DFT results

HfCuSi2 (space group P4/nmm), +1.2% biaxial strain in the (001) plane by PET-OMat-S (machine-learned potential) (remark: without LO-TO splitting) => ω_max(Γ) 336 cm^-1
Mo3Te5Se (space group No. 146) by rev-vdW-DF2 (remark: doubtful: the gap is so narrow that the bands may be inverted) => directionally averaged hole effective mass (harmonic mean) 0.548 m_e
InCd2NaSe3S (space group No. 8) by MACE-MPA-0+D3(BJ) (machine-learned potential) => G_VRH 9.60 GPa, Hill-averaged Young's modulus 26.64 GPa, Poisson's ratio (Voigt–Reuss–Hill average) 0.388, longitudinal sound speed in the polycrystalline material 3.372 km s⁻¹, polycrystalline transverse sound velocity 1.442 km s⁻¹, Debye temperature derived from elastic moduli 159.0 K
MgZr3P (space group Pm-3m) by DFT (LDA) => DOS within ~0.2 eV of EF 0.664 states/eV per atom, G_VRH 54.69 GPa, Hill-averaged Young's modulus 139.8 GPa, single-crystal elastic constant C11 258.5 GPa, single-crystal elastic constant C12 28.14 GPa, single-crystal elastic constant C44 31.50 GPa
CaFeS2O8 (space group C2/m) by LAK (remark: doubtful: it includes the strain energy of another functional's geometry) => heat of formation -2.0 eV/atom
MgCd2Te3 (space group Cmc21) by DSH => computed energy band gap 2.6 eV
ZrNb3N4 (space group I4/mmm) by DFT (r2SCAN) => density ρ 8.005 g/cc, average distance from each atom to its closest neighbor 2.220 Å, a 4.456 Å, c 8.899 Å, average distance from the Nb site to its 6 nearest neighbors 2.225 Å
ZnBaAsF (space group No. 129) by DFT-PBEsol => atomic volume 21 Å^3/atom
Ba2MnZn2As2O2 (space group I4/mmm), -1% biaxial strain in the (001) plane by DFT-PBEsol => net spin moment 0.5 μB/atom
MgSr2N6C6O6 (space group No. 148) by DFT (r2SCAN) => heat of formation -1.3 eV/atom
AuMgRbSe2 (space group No. 67), same cell size and shape as RbMgAuTe2 by SOGGA (remark: without LO-TO splitting) => ω_max(Γ) 309 cm^-1
PtCaGe (space group No. 44) by DFT-PBEsol => bulk modulus B 99 GPa
SnZn2Te2Se2 (space group No. 3), at 4 GPa by hybrid DFT (HSE06) => computed minimum direct band gap 0.545 eV
Ir3Fe (space group No. 123), (110) plane strained biaxially by +1.2% by AM05 => DOS within ~0.4 eV of EF 1.114 states/eV per atom, largest atomic spin magnetic moment 2.388 Bohr magnetons
Hg4Mg2TeSSe4 (space group No. 12) by HISS => DOS within ~0.4 eV of EF 0.210 states/eV per atom
ZrW2Si6 (space group C222) by DFT-PBEsol => computed energy band gap 0.0 eV
AlRh2Li (space group No. 225) by DFT (r2SCAN) => lowest zone-center optical phonon frequency (negative if imaginary) 173.6 cm^-1
SnAlCaH (space group No. 156) by DFT-PBEsol => lowest zone-center optical phonon frequency (negative if imaginary) 129.1 cm^-1
Rh3P3ICl5 (space group No. 157) by r2SCAN+rVV10 (remark: doubtful: it includes the strain energy of another functional's geometry) => mixing enthalpy with respect to P3m1 RhPCl2 and P3m1 RhPI2 7.632 meV per atom
Th2NAsO (space group No. 156), (0001) plane strained biaxially by +0.5% by r2SCAN+D3(BJ)-ATM => static relative permittivity 25
HgCa2Si (space group No. 225) by TPSS => atomic volume 25 Å^3/atom
Ta2AuAl (space group Cmm2), on the lattice of Ta2AuZn by DFT-PBEsol => intrinsic resistivity at 300 K 25 μΩ·cm
AgCrSe4 (space group No. 10) by DFT-PBEsol => DOS within ~0.4 eV of EF 0.367 states/eV per atom, G_VRH 25.18 GPa, Hill-averaged Young's modulus 63.26 GPa, frequency of the highest optical mode at Γ in the computed cell 285.8 cm^-1, largest atomic spin magnetic moment 2.539 Bohr magnetons, Poisson's ratio (Voigt–Reuss–Hill average) 0.256
Hf3CuN4 (space group No. 221) by BEEF-vdW (remark: without LO-TO splitting) => ω_max(Γ) 532 cm^-1
LaBiO2I2 (space group P4mm) by rVV10 => directionally averaged hole effective mass (harmonic mean) 0.737 m_e, G_VRH 19.37 GPa, Hill-averaged Young's modulus 49.04 GPa, single-crystal elastic constant C11 98.57 GPa, single-crystal elastic constant C12 33.87 GPa
NO2 (space group P-1), at 4 GPa by optPBE-vdW => atomic volume 11 Å^3/atom; vs experiment: NO2 (P21/c) at ambient pressure: volume 13.54 Å³/atom (228 K, diffraction)
Mo3V (space group No. 225) by PET-OMAD-S (machine-learned potential) => atomic volume 15 Å^3/atom
MoWTiTa (space group No. 99) by DFT (r2SCAN) => intrinsic resistivity at 300 K 17 μΩ·cm
GaAl6BN8 (space group F-43m) by PET-MAD-S 1.6 (machine-learned potential) => heat of formation -1.3 eV/atom
MgHg2Se3 (space group Cmc21) by MVS => directionally averaged hole effective mass (harmonic mean) 0.412 m_e
B19 TiAu (space group Pmma), +0.5% biaxial strain in the (001) plane by MS-PBEl => computed energy band gap 0.0 eV
CuAlTi2 (space group No. 123) by hybrid DFT (HSE06) (remark: doubtful: the cell is unstable against strain in DFT) => single-crystal elastic constant C11 149.0 GPa, single-crystal elastic constant C12 93.36 GPa, single-crystal elastic constant C13 115.8 GPa, single-crystal elastic constant C33 156.3 GPa, single-crystal elastic constant C44 87.19 GPa